tetragonal ScHfGa6 (P4/mmm) / PET-OMat-S (machine-learned potential) / volume 17 Å³/atom
monoclinic Na4AuIBrCl (P2/m) / DFT-r2SCAN / volume 27 Å³/atom
Nb3VC2N2 (R-3m) / PET-OMat-S (machine-learned potential) / volume 11 Å³/atom
tetragonal ordered Sc0.875Al0.125N (P4/mmm) / SG4 / volume 11 Å³/atom
monoclinic ordered Cd0.5Zn0.5Sn0.5Ge0.5O2 (Pm) / MACE-MPA-0 (machine-learned potential) / volume 16 Å³/atom
cubic AsO2 (Im-3m) / r2SCAN+D3(BJ) (remark: doubtful) / volume 11 Å³/atom [experiment: AsO2 (Pnma): volume 13.63 Å³/atom (diffraction)]
tetragonal KCl2 (I4/mmm) / r2SCAN+D3(BJ)-ATM / volume 31 Å³/atom
orthorhombic ZrMoN2 (Amm2) / DFT-PBEsol / volume 11 Å³/atom
RbNaO6 (C2/m) / DFT-r2SCAN / volume 15 Å³/atom
orthorhombic Hf4C3N (Cmmm) / r2SCAN+SOC / volume 12 Å³/atom
rhombohedral ordered PbS0.8Se0.2 (R-3m) / r2SCAN+rVV10 / volume 27 Å³/atom
La2YFe3Si6 (C2/m) / PET-OMat-S (machine-learned potential) / volume 18 Å³/atom
monoclinic ordered Mg0.25Zn0.75S (Pm) / DFT-r2SCAN / volume 20 Å³/atom
orthorhombic ordered Ga0.5Al0.5As0.75Sb0.25 (Cmm2), +2% uniaxial strain along [010] / GFN1-xTB (tight binding) / volume 24 Å³/atom
tetragonal BaTeSe2 (P4mm), +2% biaxial strain in the (001) plane / PET-OMAD-S (machine-learned potential) / volume 31 Å³/atom
rhombohedral GaAl2BAs4 (R3m) / DFT-r2SCAN / volume 21 Å³/atom
hexagonal CaF2 (P-62m) / DFT-r2SCAN / volume 12 Å³/atom [experiment: CaF2 (Fm-3m): volume 13.59 Å³/atom (diffraction)]
hexagonal TaPd3 (P63/mmc) / EAM (force field) / volume 16 Å³/atom [experiment: TaPd3 (I4/mmm): volume 15.01 Å³/atom (diffraction)]
orthorhombic Cd3S2Se (Immm) / DFT-PBEsol / volume 20 Å³/atom
trigonal ordered In0.5Al1.5NAs (P3m1), +0.5% biaxial strain in the (11-20) plane / PET-OMAD-S (machine-learned potential) / volume 18 Å³/atom
CdHgTe2 (P3m1) / DFT-r2SCAN / volume 35 Å³/atom
Lu3AuO6 (P-1) / r2SCAN+rVV10 / volume 13 Å³/atom
TaRuCoZn (F-43m) / OFR2 / volume 13 Å³/atom
orthorhombic ordered Hg0.5Zn0.5Se0.5Te0.5 (I212121), at 8 GPa / DFT-HSE06 / volume 26 Å³/atom
cubic ScMoCr4 (F-43m) / HISS / volume 13 Å³/atom
rhombohedral InGa5AlAs7 (R3m) / DFT-r2SCAN / volume 24 Å³/atom
monoclinic ordered Ba0.5Sr0.5O4 (C2) / DFT (LDA) / volume 12 Å³/atom
CaAl2Te4 (P4/nbm) / SevenNet-l3i5 (machine-learned potential) / volume 32 Å³/atom
cubic Y3LuO (Pm-3m) / HSEsol / volume 23 Å³/atom
trigonal Sr3Au2Mg2P4 (P-3m1) / r2SCAN+SOC / volume 23 Å³/atom
MgIr2Sn2 (P-3m1) / DFT-HSE06 / volume 19 Å³/atom
rhombohedral ordered In0.5Ga2.5BAs4 (R3m) / r2SCAN+SOC / volume 21 Å³/atom